compound, symmetry, experimental value, method, remark, calculated band gap [eV]
Ca2Pb (dicalcium plumbide), Pnma, band gap 0.46 eV (temperature dependence of resistivity), r²SCAN, -, 0.32
K2Cu2(SeO3)3, P2_1/c, -, r²SCAN+U, -, 2.03
K3WN3, C2/m, -, HSE, -, 2.14
SnGeTe2, R-3m, -, r²SCAN, -, 0.00
Ga2Al3P3Se3, Pmc2_1, -, r²SCANh, -, 2.72
Rb3TlRe4Te10, R3, -, HSE, -, 1.68
LaBi2Te4I, R3m, -, HSE, -, 1.44
CdSb2O4, P2_1/m, -, r²SCAN+rVV10, -, 2.70
NaAlTe3, Pnma, -, HSE, -, 1.56
CrNbO4 (chromium niobate), P-1, "CrNbO4 (alloy, P42/mnm): band gap 2.39 eV (UV-vis diffuse reflectance)", HSEsol, -, 2.96
CaCo2SiO6, C2/m, -, DD-r²SCANH, -, 5.73
BaSr3In6Ga2Ge15, R3, -, r²SCAN, -, 0.70
PbTa2O6 (lead metatantalate), R-3m, -, r²SCANh, -, 4.37
Ba2CeS4, Pbam, -, HSE, -, 2.33
Y3GaTe6, Cmc21, -, HSE, -, 1.37
Cr16O23, C2, -, r²SCAN+U, -, 1.03
Be5O4F2, Amm2, -, HSE, -, 7.27
Mg2AlNbO6, R3, -, DD-r²SCANH with spin-orbit coupling, -, 6.70
CsAgSe, P6_3/mmc, -, HSE, -, 1.28
Sr4TaO6, I4/mcm, -, r²SCAN, -, 0.00
Ba3ZnAl2Si3, P-62m, -, r²SCAN+rVV10, -, 0.00
Rb3KGa4O8, P2_12_12_1, -, HSE, -, 4.95
Pb2CoMnO6, R3, -, r²SCAN+U, -, 0.36
SrMgCd2O4, Pmn2_1, -, HSE, -, 2.81
LaSm3O4Te2, P4mm, -, HSE, 4f levels left out, 2.06
Ca2Hf5O12, P-1, -, HSE, -, 5.99
SrTmInO4, Pmc21, -, HSE, 4f levels left out, 4.51
GaO, P42/m, -, DD-r²SCANH with spin-orbit coupling, -, 4.60
Cs2SrSnO3, P21/m, -, DD-r²SCANH with spin-orbit coupling, -, 4.00
Al2SeO6, Pnnm, -, HSE, -, 4.82
chalcopyrite CdSiAs2, I-42d, "band gap 1.6 eV (chalcopyrite, 298 K)", HSE, -, 1.51
Ca2Sc2Hf5Ni6Sn5Bi2Te2, I-4m2, -, r²SCAN, -, 0.00